DFT results

PET-MAD-S 1.6+D3(BJ) (machine-learned potential) run on MgHgS2 (P-4m2) finished: elastic stiffness constant C44 = 24.06 GPa, Poisson's ratio (Voigt–Reuss–Hill average) = 0.376, polycrystalline longitudinal sound velocity = 3.997 km/s, shear sound speed (polycrystalline) = 1.784 km/s, Debye temperature (elastic) = 207.9 K
PET-OMat-S (machine-learned potential) run on GdTaP2Cl2 (R-3m) finished: elastic stiffness constant C44 = 24.80 GPa
EAM (force field) run on TiWAl6 intermetallic (P4/mmm) (remark: doubtful: it relaxed to a cell whose proportions differ from the given one's by over 8%) finished: elastic stiffness constant C44 = 32.21 GPa, Poisson's ratio (Voigt–Reuss–Hill average) = 0.361, polycrystalline longitudinal sound velocity = 4.891 km/s, shear sound speed (polycrystalline) = 2.278 km/s, Debye temperature (elastic) = 297.9 K
SevenNet-0 (machine-learned potential) run on KSbO2 (R-3m) finished: elastic stiffness constant C44 = 22.10 GPa, Poisson's ratio (Voigt–Reuss–Hill average) = 0.276, polycrystalline longitudinal sound velocity = 4.435 km/s, shear sound speed (polycrystalline) = 2.468 km/s, Debye temperature (elastic) = 318.4 K
MACE-MPA-0 (machine-learned potential) run on scandium copper gallium oxide ScCu2GaO4 (P-3m1) finished: elastic stiffness constant C44 = 25.57 GPa, Poisson's ratio (Voigt–Reuss–Hill average) = 0.344, polycrystalline longitudinal sound velocity = 6.119 km/s, shear sound speed (polycrystalline) = 2.984 km/s, Debye temperature (elastic) = 431.0 K
DFT-r2SCAN run on bcc elemental chromium finished: elastic stiffness constant C44 = 99.27 GPa, Poisson's ratio (Voigt–Reuss–Hill average) = 0.300, polycrystalline longitudinal sound velocity = 7.734 km/s, shear sound speed (polycrystalline) = 4.135 km/s, Debye temperature (elastic) = 614.4 K; vs expt.: C44 101 GPa (bcc, single crystal, 298 K), Poisson's ratio 0.21 (bcc), longitudinal speed of sound 6608 m/s, or 6.608 km/s (293 K), transverse speed of sound 3980 m/s (A2 (bcc), 323 K), Debye temperature 630 K (calorimetric, low-temperature limit)
DFT-PBEsol run on B2 AlRu finished: elastic stiffness constant C44 = 136.8 GPa
MACE-MPA-0 (machine-learned potential) run on hafnium tantalum oxide HfTa2O6 (I4/mmm) finished: elastic stiffness constant C44 = 20.95 GPa
PET-MAD-S 1.6 (machine-learned potential) run on Al2NP (P3m1) finished: elastic stiffness constant C44 = 61.25 GPa
DFT-PBEsol run on tantalum nickel silicide TaNiSi (F-43m) finished: elastic stiffness constant C44 = 80.96 GPa, Poisson's ratio (Voigt–Reuss–Hill average) = 0.327, polycrystalline longitudinal sound velocity = 5.536 km/s, shear sound speed (polycrystalline) = 2.807 km/s, Debye temperature (elastic) = 382.2 K
MACE-MPA-0 (machine-learned potential) run on mercury copper tantalum oxide HgCuTa2O6 (R32) finished: elastic stiffness constant C44 = 44.46 GPa, Poisson's ratio (Voigt–Reuss–Hill average) = 0.334, polycrystalline longitudinal sound velocity = 4.568 km/s, shear sound speed (polycrystalline) = 2.279 km/s, Debye temperature (elastic) = 329.5 K
AM05 run on TiC (Fm-3m), on the lattice of HfC finished: elastic stiffness constant C44 = 133.7 GPa, Poisson's ratio (Voigt–Reuss–Hill average) = 0.127, polycrystalline longitudinal sound velocity = 7.558 km/s, shear sound speed (polycrystalline) = 4.939 km/s, Debye temperature (elastic) = 700.9 K; vs expt.: unstrained TiC (face centered cubic, Fm-3m): Poisson's ratio 0.19
PET-OMAD-S (machine-learned potential) run on tantalum niobium carbide TaNb2C3 (P-3m1) finished: elastic stiffness constant C44 = 179.1 GPa, Poisson's ratio (Voigt–Reuss–Hill average) = 0.286, polycrystalline longitudinal sound velocity = 6.804 km/s, shear sound speed (polycrystalline) = 3.725 km/s, Debye temperature (elastic) = 556.0 K
MACE-MPA-0 (machine-learned potential) run on ordered Ga0.5Al0.5N (P3m1) finished: elastic stiffness constant C44 = 89.99 GPa, Poisson's ratio (Voigt–Reuss–Hill average) = 0.242, estimated Vickers hardness (empirical correlation) = 15.92 GPa, polycrystalline longitudinal sound velocity = 8.183 km/s, shear sound speed (polycrystalline) = 4.776 km/s, Debye temperature (elastic) = 704.8 K
PET-OMat-S (machine-learned potential) run on platinum palladium silicide PtPdSi4 (R-3m) finished: elastic stiffness constant C44 = 19.99 GPa, Poisson's ratio (Voigt–Reuss–Hill average) = 0.399, polycrystalline longitudinal sound velocity = 4.924 km/s, shear sound speed (polycrystalline) = 2.020 km/s, Debye temperature (elastic) = 272.9 K
DFT-PBEsol run on rock-salt chromium(III) nitride (remark: not the ground state) finished: elastic stiffness constant C44 = 62.91 GPa, largest local magnetic moment (spin contribution) = 1.931 μ_B, shear sound speed (polycrystalline) = 3.800 km/s, Debye temperature (elastic) = 621.8 K; vs expt.: ordered moment 2.4 μB (for Cr, in the orthorhombic phase below the Néel point, by neutron diffraction)
PET-OMat-S (machine-learned potential) run on indium gallium aluminum antimonide InGaAlSb3 (P3m1) finished: elastic stiffness constant C44 = 20.50 GPa, Poisson's ratio (Voigt–Reuss–Hill average) = 0.274, estimated Vickers hardness (empirical correlation) = 3.381 GPa, polycrystalline longitudinal sound velocity = 3.811 km/s, shear sound speed (polycrystalline) = 2.127 km/s, Debye temperature (elastic) = 221.5 K
MACE-MPA-0 (machine-learned potential) run on Mn6InGeC2 (P4/mmm) finished: elastic stiffness constant C44 = 69.56 GPa
MEAM (force field) run on Mn3Fe8Co intermetallic (R32) finished: elastic stiffness constant C44 = 38.49 GPa, Poisson's ratio (Voigt–Reuss–Hill average) = 0.376, polycrystalline longitudinal sound velocity = 5.455 km/s, shear sound speed (polycrystalline) = 2.432 km/s, Debye temperature (elastic) = 357.8 K
PET-MAD-S 1.6 (machine-learned potential) run on rhenium molybdenum oxide ReMoO6 (P4mm) finished: elastic stiffness constant C44 = 60.35 GPa, Poisson's ratio (Voigt–Reuss–Hill average) = 0.278, polycrystalline longitudinal sound velocity = 6.929 km/s, shear sound speed (polycrystalline) = 3.840 km/s, Debye temperature (elastic) = 535.3 K
DFT (LDA) run on VAl intermetallic (P4/mmm) finished: elastic stiffness constant C44 = 134.2 GPa
MACE-MPA-0 (machine-learned potential) run on lanthanum yttrium lutetium oxide LaYLu2O6 (P-3m1) finished: elastic stiffness constant C44 = 60.94 GPa, Poisson's ratio (Voigt–Reuss–Hill average) = 0.315, polycrystalline longitudinal sound velocity = 5.483 km/s, shear sound speed (polycrystalline) = 2.851 km/s, Debye temperature (elastic) = 381.1 K
MACE-MPA-0 (machine-learned potential) run on Li5ZrNAs2 (P4/mmm) finished: elastic stiffness constant C44 = 39.65 GPa
PET-MAD-S 1.6 (machine-learned potential) run on Ag3Cu4Al3 (P3m1) finished: elastic stiffness constant C44 = 39.58 GPa, Poisson's ratio (Voigt–Reuss–Hill average) = 0.325, polycrystalline longitudinal sound velocity = 4.661 km/s, shear sound speed (polycrystalline) = 2.376 km/s, Debye temperature (elastic) = 325.2 K
SevenNet-l3i5 (machine-learned potential) run on copper zinc tin oxide Cu2ZnSnO4 (P-3m1) finished: elastic stiffness constant C44 = 12.48 GPa, Poisson's ratio (Voigt–Reuss–Hill average) = 0.403, polycrystalline longitudinal sound velocity = 4.958 km/s, shear sound speed (polycrystalline) = 1.996 km/s, Debye temperature (elastic) = 281.3 K
PET-OMat-S (machine-learned potential) run on LaLuH6 (R-3m) finished: elastic stiffness constant C44 = 23.31 GPa
PET-OMat-S (machine-learned potential) run on Fe2CoGa intermetallic (P4/mmm) finished: elastic stiffness constant C44 = 93.19 GPa, Poisson's ratio (Voigt–Reuss–Hill average) = 0.313
PET-OMat-S+D3(BJ) (machine-learned potential) run on Sn5Ge6Si3 (R3m) finished: elastic stiffness constant C44 = 29.34 GPa, Poisson's ratio (Voigt–Reuss–Hill average) = 0.234, estimated Vickers hardness (empirical correlation) = 4.962 GPa, polycrystalline longitudinal sound velocity = 4.359 km/s, shear sound speed (polycrystalline) = 2.569 km/s, Debye temperature (elastic) = 284.2 K
PET-OMat-S+D3(BJ) (machine-learned potential) run on In4TeSeS2 (P3m1) finished: elastic stiffness constant C44 = 10.67 GPa, Poisson's ratio (Voigt–Reuss–Hill average) = 0.277
PET-OMat-S+D3(BJ) (machine-learned potential) run on β-indium(II) selenide finished: elastic stiffness constant C44 = 9.31 GPa, Poisson's ratio (Voigt–Reuss–Hill average) = 0.281
DFT-PBE run on lead tin sulfide Pb2SnS3 (P-3m1) finished: elastic stiffness constant C44 = 43.43 GPa, Poisson's ratio (Voigt–Reuss–Hill average) = 0.257, polycrystalline longitudinal sound velocity = 3.771 km/s, shear sound speed (polycrystalline) = 2.156 km/s, Debye temperature (elastic) = 239.4 K
MACE-MPA-0 (machine-learned potential) run on tantalum niobium nitride Ta2NbN3 (P-6) finished: elastic stiffness constant C44 = 96.02 GPa, Poisson's ratio (Voigt–Reuss–Hill average) = 0.374, polycrystalline longitudinal sound velocity = 6.388 km/s, shear sound speed (polycrystalline) = 2.865 km/s, Debye temperature (elastic) = 428.0 K